We ran MACE-MPA-0 (machine-learned potential) on Ba2PdO4 (No. 65) and found that its cell volume per atom is 20 Å³ per atom. We ran r²SCAN on La3Bi6SbAs2 (No. 12) (-1% biaxial strain in the (010) plane) and found that its cell volume per atom is 29 Å³ per atom. When AgCu (No. 141) is calculated with r²SCAN, the cell volume per atom is 14 Å³ per atom. We ran rMS-RPBEl on InSn (P4/mmm) (at 4 GPa) and found that its cell volume per atom is 25 Å³ per atom. When MnAl (No. 123) (at 10 GPa) is calculated with BEEF-vdW, the cell volume per atom is 12 Å³ per atom. When K4ZnSb2 (No. 166) is calculated with rev-vdW-DF2+U, the cell volume per atom is 42 Å³ per atom. When V2MoRu (No. 225) is calculated with GGA-PBEsol, the cell volume per atom is 14 Å³ per atom. When Fe2Co (I4/mmm) is calculated with MACE-MPA-0 (machine-learned potential), the cell volume per atom is 12 Å³ per atom. We ran AM05 on SrPt3Cu2 (No. 191) and found that its cell volume per atom is 17 Å³ per atom. We ran GGA-PBEsol on Au2CuSbSe4 (No. 121) (at 1.5 GPa) and found that its cell volume per atom is 24 Å³ per atom. When Mg3AgCu2 (P4/mmm) is calculated with optB88-vdW, the cell volume per atom is 16 Å³ per atom. We ran r²SCAN on LaRuSi (No. 129) and found that its cell volume per atom is 22 Å³ per atom. Experimentally, LaRuSi (P4/nmm) has a volume of 20.92 Å³/atom (diffraction). When Li2MnSnSe4 (No. 82) (+1.5% biaxial strain in the (001) plane) is calculated with GGA-PBEsol, the cell volume per atom is 25 Å³ per atom. We ran AM05 on InAl2NP2 (Imm2) and found that its cell volume per atom is 18 Å³ per atom. When GaNbO4 (No. 216) is calculated with r²SCAN, the cell volume per atom is 25 Å³ per atom. When GaNbO4 (C2) is measured, the volume is 12.59 Å³/atom (diffraction). We ran HSE on TiNb3C2P2 (No. 156) and found that its cell volume per atom is 13 Å³ per atom. We ran PBEsol+D3 on K4AuI2Cl (No. 10) and found that its cell volume per atom is 37 Å³ per atom. We ran DFT-LDA on CaPdSi (P4/nmm) and found that its cell volume per atom is 19 Å³ per atom. We ran OFR2 on HfTiNb8 (No. 65) and found that its cell volume per atom is 18 Å³ per atom. We ran HISS on Rb3WO3F3 (R3) and found that its cell volume per atom is 19 Å³ per atom. When In5As2Sb3 (No. 44) is calculated with r²SCAN, the cell volume per atom is 32 Å³ per atom. We ran GGA-PBEsol on SrRhCoAs2 (No. 119) and found that its cell volume per atom is 18 Å³ per atom. When Au2PtZn4 (No. 166) is calculated with r²SCAN, the cell volume per atom is 16 Å³ per atom. We ran MACE-MPA-0 (machine-learned potential) on GaN (No. 194) and found that its cell volume per atom is 10 Å³ per atom. In experiments on GaN (P63mc), the volume is 11.52 Å³/atom (diffraction). When GaAlSeS (P3m1) is calculated with optB88-vdW, the cell volume per atom is 24 Å³ per atom. We ran r²SCAN+SOC on Zr2MoCN (No. 5) and found that its cell volume per atom is 14 Å³ per atom. We ran PET-OMat-S (machine-learned potential) on reidite (ZrSiO4) (No. 88) and found that its cell volume per atom is 10 Å³ per atom. In the lab, ZrSiO4 (I41/a) shows a volume of 9.81 Å³/atom (diffraction). We ran SevenNet-l3i5 (machine-learned potential) on KCo2P2 (No. 139) and found that its cell volume per atom is 18 Å³ per atom. When SrNbP2O8 (No. 12) is calculated with HISS, the cell volume per atom is 14 Å³ per atom. When InAuCu2Sn8 (I4/mmm) is calculated with r²SCAN+rVV10, the cell volume per atom is 25 Å³ per atom. When Hg3ZnSe2STe (No. 8) is calculated with GGA-PBEsol, the cell volume per atom is 28 Å³ per atom. We ran r²SCAN on Ag2HgSnSe4 (No. 121) and found that its cell volume per atom is 28 Å³ per atom. Measurements on Ag2HgSnSe4 (Pmn21) find a volume of 27.13 Å³/atom (diffraction).